{"compound": "PdAuSe2", "space_group": "R-3m", "method": "r2SCAN meta-GGA", "Pd 4d partial density of states at the Fermi level per eV per Pd atom": 0.67, "Au 5d partial density of states at the Fermi level per eV per Au atom": 0.083, "Se 4p partial density of states at the Fermi level per eV per Se atom": 0.49}
{"compound": "Ge3O4", "space_group": "Pbam", "method": "r2SCAN meta-GGA", "ΔE_f [eV atom⁻¹]": -1.39}
{"compound": "Ca3AlO", "space_group": "Pm-3m", "method": "r2SCAN meta-GGA", "magnetization [T]": 0.054, "spin polarization at E_F [%]": 1}
{"compound": "C10H7BF2N2O2", "space_group": "P-1", "method": "r2SCAN+rVV10", "atomic volume [A^3/atom]": 9.7, "experiment": "volume 10.22 Å³/atom (123 K, diffraction)"}
{"compound": "K2VBr4", "space_group": "Cmmm", "method": "HSE06 hybrid DFT", "calculated E_g [eV]": 3.92}
{"compound": "PdSnAs", "space_group": "F-43m", "method": "r2SCAN meta-GGA", "λ_dip (reflectance) [nm]": 510, "minimum reflectance of the dip [%]": 53}
{"compound": "K3PaPu2Te6", "space_group": "C2/m", "method": "r2SCAN+rVV10", "magnetization [T]": 0.32, "spin polarization at E_F [%]": 100}
{"compound": "Zr6TiPd", "space_group": "I4/mmm", "method": "r2SCAN meta-GGA", "density of states at the Fermi energy [per eV per atom]": 0.97}